Calculated properties

Na4CaBi2 in R-3m by r2SCAN+rVV10 => calculated direct band gap 0.52 eV
Ti2CN in R-3m by r2SCAN+rVV10 => volume 9.7 Å³ per atom
Na2Sr(CO3)2 in P1 by r2SCAN => calculated direct band gap 5.39 eV
Zr3Al2 in P4_2/mnm by r2SCAN => calculated electronic band gap 0.00 eV [measured: band gap = 0 eV (metallic, no gap)]
Ba5Mg30P7 in P4/mmm by r2SCAN => volume 24.4 Å³ per atom
Cu2ZnI6 in P2 by r2SCAN+rVV10 => crystal density 4.46 g/cm³, energy relative to competing phases 115 meV per atom, cohesive energy (E_coh) 2.30 eV/atom, electronic DOS g(EF) 0.48 per eV per atom
BaPt2In2 in I4/mmm by r2SCAN => calculated electronic band gap 0.00 eV
kesterite Na2ZnSnS4 by a fit to the RPA's screening (on r2SCAN's bands) => range-separation parameter 1.16 Å⁻¹
Au3Cd in P6_3/mmc by r2SCAN => flat-surface solar absorptance 17 %, plasmonic figure of merit −ε′/ε″ at 633 nm 3.66, reflectance at 633 nm 89 %, luminous transmittance in daylight (10 nm film) 47 %, reflectance difference between polarizations at 633 nm 3 points, intermediate principal plasma energy normalized to the largest 0.86
ScMgRh2 in Fm-3m by PBEsol => net spin moment 0.00 μB/atom
Sr2Be5P7 in P-4m2 by r2SCAN => net spin moment 0.00 μB/atom
Nb4W5Sn in P4/mmm, treated as non-magnetic by r2SCAN => formation energy from the elements 0.03 eV/atom
NbBe5 in P6/mmm by PBEsol => logarithmic average phonon frequency ω_log 35.6 meV, defect-free London length λL 49 nm, intrinsic coherence length ξ0 192 nm, Fermi-surface variation of the superconducting energy gap Δ 44 %, twice the first moment of the Eliashberg function α²F(ω) 1089 meV²
Ta5AlC4 in R-3m by r2SCAN => hyperbolic bandwidth 0.00 eV, CIELAB chroma C*ab 7, L* 78, a* value 4, yellowness (b*) 6, smallest principal value of ħω_p 3.23 eV
ZrTiAs in I4/mmm by r2SCAN+rVV10 => crystal density 6.75 g/cm³, energy relative to competing phases -87 meV per atom, cohesive energy (E_coh) 5.78 eV/atom, electronic DOS g(EF) 0.46 per eV per atom
Au2BeGaPb in P4/nmm by linear response in PBEsol => electron-phonon coupling constant 1.40
RbPdBi in P2_13 by r2SCAN+rVV10 => crystal density 6.72 g/cm³, energy relative to competing phases 88 meV per atom, cohesive energy (E_coh) 2.92 eV/atom, electronic DOS g(EF) 0.26 per eV per atom
indium(II) sulfide (InS) in I4/mmm by r2SCAN+rVV10, averaged at 300 K => average hole effective mass 0.28 m_e
InSn8 in Imma by HSE06 => calculated electronic band gap 0.62 eV
CdBeSi2O6 in C222 by HSE06 => calculated direct band gap 5.75 eV
Na2ZnGeO4 in Pc by r2SCAN (remark: without LO-TO splitting) => ω_max(Γ) 776 cm⁻¹
scandium(III) iodide (ScI3) in R-3 by r2SCAN+rVV10 => hole effective mass in the heaviest direction 1.60 m_e, separation ΔE between the top valence band and the next lower band at the hole band edge 0.02 eV, minimum energy separation to the next conduction band for states near the CBM 0.00 eV, minimum VB1–VB2 splitting over states near the VBM 0.00 eV, max(me*, mh*) over all directions 7.04 m_e, larger of the electron and hole density-of-states effective masses 8.35 m_e
dicalcium germanide (Ca2Ge) in Fm-3m by r2SCAN => volume 30.7 Å³ per atom [measured: Ca2Ge (P63mc): volume = 31.39 Å³/atom (diffraction)]
Sc6Nb2C5 in R-3m by LDA => volume 14.5 Å³ per atom
LaCu2In in Fm-3m by r2SCAN+rVV10 => crystal density 7.99 g/cm³, energy relative to competing phases 63 meV per atom, cohesive energy (E_coh) 4.08 eV/atom, electronic DOS g(EF) 0.35 per eV per atom
Li2MgHgSb2 in I-42d by optB86b-vdW => net spin moment 0.00 μB/atom
caesium tetrachloropalladate(II) (Cs2PdCl4) in P4/mmm by r2SCAN+rVV10 => εs 4.4
double perovskite Ba2ScTaO6 in Fm-3m by r2SCAN with spin-orbit coupling => valence-band-edge spin splitting calculated with r²SCAN 0.000 meV, Rashba parameter at the VBM (r2SCAN) 0.00 eV Å, conduction-band ΔSO (r2SCAN+SOC) 0.209 eV, conduction-band-edge spin splitting calculated with r²SCAN 0.000 meV, Rashba parameter at the conduction band minimum (r2SCAN) 0.00 eV Å
Pr2Pt2Te in R-3m by r2SCAN+rVV10 (remark: 4f levels left out) => calculated electronic band gap 0.00 eV
SrBi2Te4 in R-3m by r2SCAN+rVV10 => lowest optical phonon frequency 27 cm⁻¹, highest phonon frequency at Γ with the non-analytical term correction 169 cm⁻¹
HfNbB4 in P6/mmm by r2SCAN, from the optical spectrum => Drude plasma energy ħω_p 7.01 eV
K6SrO4 in P-43m by r2SCAN with independent particles and HSE06's gap, at 589 nm => birefringence Δn at 589 nm for a photon energy below the direct gap 0.000, index of refraction at λ = 589 nm (if hν is below the direct bandgap) 1.71